First-principles data

revPBE run on Hf2SnC MAX phase (space group P63/mmc) finished: mean atomic volume = 17.8 Å^3/atom
B3LYP run on RbY(TeO3)2 (space group Pnma) finished: heat of formation = -2.00 eV atom⁻¹
r²SCANh run on Li2MoO3(TeO3) (space group P21/c) finished: mean atomic volume = 12.1 Å^3/atom; vs experiment: volume 12.17 Å³/atom (293 K, diffraction)
BEEF-vdW run on Pb5S2I6 (space group C2/m) finished: heat of formation = -0.65 eV atom⁻¹
AM05 run on La2O2Te (space group I4/mmm) finished: computed E_g^dir = 2.12 eV
RPA run on WOCl4 (space group I4), geometry optimized at the r²SCAN+rVV10 level finished: heat of formation = -1.23 eV atom⁻¹; vs experiment: formation enthalpy -671.1 kJ/mol, or -1.159 eV/atom (tetragonal, 298 K)
PBE+D3 run on α-LiFePO4 (remark: D3 may have made this false) finished: unit cell dimension a = 10.375 Å, b lattice parameter = 6.001 Å, unit cell dimension c = 4.690 Å; vs experiment: a = 10.33, b = 6.006, c = 4.69 Å (olivine, single crystal, 300 K, Pnma setting, powder XRD, on the paper's own axes)
G₀W₀@PBE run on rock-salt KBr (space group Fm-3m), on the r2SCAN+rVV10 structure finished: computed E_g^dir = 7.26 eV; vs experiment: optical gap 6.7 eV (lowest absorption peak)